DFT results

ZrSiS in P4/nmm, +1.6% biaxial strain in the (110) plane
functional: DFT (PBEsol)
cell volume per atom: 17.0 A^3/atom
observed: unstrained ZrSiS (P4/nmm): volume 16.95 Å³/atom (diffraction)